Calculated properties

At the r²SCAN level, La2Ni2Ge (Immm) shows an interband ε_2 averaged over 800–2500 nm of 34.
According to r²SCAN, Sr3MgGeN4 (Pnna) has an energy offset between the first and second valence bands of 0.00 eV.
At the r²SCAN level, SrPdGe2Si (I4mm) shows a C11 of 119 GPa, a C12 of 65.4 GPa, a C13 of 67.9 GPa, a C33 of 127 GPa, a C44 of 45.7 GPa and a C66 of 37.7 GPa.
At the r²SCAN+rVV10 shifted to the HSE06 gap level, NH4Y(C2O4)(SO4)·H2O (P21/c) shows a photon energy at which the direct absorption coefficient reaches 1 μm⁻¹ of 5.38 eV, a calculated absorption edge offset above E_g of 0.16 eV, a photon energy at which the direct absorption coefficient reaches 10 μm⁻¹ of 6.51 eV, a 589 nm absorption coefficient due to k-conserving transitions of 0.00 per μm and a maximum theoretical PV efficiency for a 0.5-micrometer-thick absorber (direct absorption only) of 0.0 %.
At the r²SCAN level, G-phase Ti6Ni7Al16 shows an absorption cross section per unit volume of a small sphere in water from 400 to 700 nm of 14 μm²/μm³ and an absorption cross section per unit volume of a small sphere in water from 700 to 1350 nm of 4.2 μm²/μm³.
Experimentally, HoH3 (P-3c1) has a volume of 9.42 Å³/atom (diffraction). According to r²SCAN, trigonal HoH3 has an atomic volume of 9.3 Å³/atom.
According to r²SCAN shifted to the HSE06 gap, YbY2S4 (I-42d) has a calculated absorption edge offset above E_g of 0.03 eV, a photon energy at which the direct absorption coefficient reaches 10 μm⁻¹ of 2.10 eV, a 589 nm absorption coefficient due to k-conserving transitions of 10 per μm and a maximum theoretical PV efficiency for a 0.5-micrometer-thick absorber (direct absorption only) of 27.4 %.
At the r²SCAN level, La2CoNiSn4 (Amm2) shows a Co-projected spin moment magnitude from a calculation with spin-orbit coupling of 1.39 μ_B.